Simulation summary

When InAgCl4 (I-4) (on the lattice of NaInCl4) is calculated with PBEsol (remark: without LO-TO splitting), the highest zone-center phonon frequency is 313 cm-1. We ran HSE06 on Al3Rh (P4/nmm) (remark: doubtful: it includes the strain energy of another functional's geometry) and found that its formation energy is -0.63 eV/atom. We ran vdW-DF-cx on Ni2HfAs2 (P-3m1) and found that its formation energy is -0.50 eV/atom. When Pd7In (Fm-3m) is calculated with PBEsol, the longitudinal speed of sound in a polycrystal is 4.706 km/s, the transverse speed of sound in a polycrystal is 2.152 km/s and the elastic Debye temperature is 292.4 K. We ran MACE-MPA-0 (machine-learned potential) on MoNaCsCl6 (P312) and found that its bulk modulus is 10 GPa. We ran LDA on Zn3CdSe2Te2 (P3m1) and found that its formation energy is -0.47 eV/atom. When Al5WTi2 (Pmmm) is calculated with MACE-MPA-0 (machine-learned potential) (remark: without LO-TO splitting), the highest zone-center phonon frequency is 326 cm-1. We ran r2SCAN on ScTeBr (C2/m) and found that its mean electron effective mass is 1.15 m_e. When Sr2ZnPbS4 (P2/m) is calculated with GLLB-SC, the mean electron effective mass is 0.41 m_e. When VScBa2O6 (Fm-3m) is calculated with PBEsol, the formation energy is -3.09 eV/atom. When PtNiNb (C2/c) is calculated with PBEsol, the formation energy is -0.51 eV/atom. We ran HSEsol on Nb2Ta2AsP3 (Pmm2) and found that its calculated band gap is 0.00 eV. We ran HSE12 on SnGe9 (Imm2) (remark: doubtful) and found that its calculated band gap is 0.61 eV. When Ge0.9Sn0.1 (alloy, Fd-3m) is measured, the smallest direct gap is 0.53 eV (film, 59 nm, 82 K, photovoltage spectroscopy). When Rb2Pb2S3 (C2/m) is calculated with PBEsol, the mean electronic relative permittivity is 6.402 and the long-wavelength refractive index (mean over directions) is 2.530. When SnIr3Ti3Li3Si2 (Imm2) is calculated with PET-OMAD-S (machine-learned potential) (remark: without LO-TO splitting), the highest zone-center phonon frequency is 478 cm-1. When Ga2AlP2As (I-4m2) (at 1 GPa) is calculated with r2SCAN, the lattice constant a is 3.899 Å, the lattice constant c is 16.48 Å, the density is 4.020 g/cm³, the mean distance to the nearest neighbour is 2.376 Å, the shortest distance from As to its first shell of neighbours is 2.422 Å and the longest distance from As to its first shell of neighbours is 2.422 Å. When spinel V2MgO4 (+2% biaxial strain in the (001) plane) is calculated with r2SCAN (remark: not the ground state; doubtful: the result may have an error that comes from the set-up or the analysis; without LO-TO splitting), the highest zone-center phonon frequency is 682 cm-1. When Hf3S5Se (Cm) is calculated with HSE06+D3(BJ), the calculated band gap is 1.41 eV. Measurements on Hf3S5Se (alloy, P-3m1) find a band gap of 1.73 eV (300 K, optical absorption edge). We ran DSH on zinc-blende GaN (at 6 GPa) and found that its calculated band gap is 3.61 eV. Experiment gives GaN (cubic, F-43m) at ambient pressure a band gap of 3.23 eV (300 K). We ran HSE06 on CaAg2Sn (Fm-3m) (remark: without LO-TO splitting) and found that its highest zone-center phonon frequency is 194 cm-1. We ran RPA@r²SCAN on δ′-NbN and found that its formation energy is -1.22 eV/atom. As measured, NbN (phase not stated) has a formation enthalpy of -236.4 kJ/mol (298.15 K). When SnZrSSe3 (P3m1) (at 2 GPa) is calculated with rVV10, the calculated smallest direct gap is 0.815 eV. We ran r2SCAN on Ba2Ag2Al (Immm) (on the lattice of Sr2Ag2Al) and found that its mean distance to the nearest neighbour is 2.973 Å and its mean distance from the Ba site to its 15 nearest neighbours is 3.622 Å. When NbTaHf2Ge2 (P-4m2) is calculated with HSE06, the formation energy is -0.70 eV/atom.